Calculated properties

According to SevenNet-l3i5 (machine-learned potential), NiCo₄Mn₃ in Amm2 has a volume of 10.5 Å³ per atom.

According to PET-OMat-S+D3(BJ) (machine-learned potential), S in P3121 has a volume of 23.0 Å³ per atom. As measured, S (Fddd) has a volume of 25.78 Å³/atom (diffraction).

At the GFN1-xTB (tight binding) level, ReW₃S₂Se₆ in Pm (+0.5% biaxial strain parallel to (001)) shows a volume of 18.4 Å³ per atom.

At the PBE level, SnSi4C2Ge3 in Cm (-2% uniaxial strain along [001]) shows a volume of 17.2 Å³ per atom.

According to r2SCAN+D3(BJ), GaIn₃Te₄ in Pm has a volume of 34.4 Å³ per atom.

At the LDA level, Si₃C in P4̄m2 shows a volume of 14.3 Å³ per atom.

At the PBEsol level, YBCO (YBa2Cu3O7) (-4.5% biaxial strain in the (010) plane) shows a volume of 12.3 Å³ per atom. Measurements on unstrained YBa2Cu3O7 (Pmmm) find a volume of 13.24 Å³/atom (diffraction).

At the rigid-ion Morse (force field) level, MgZnO2 in R-3m (+1.2% uniaxial strain along [0001]) shows a volume of 9.3 Å³ per atom.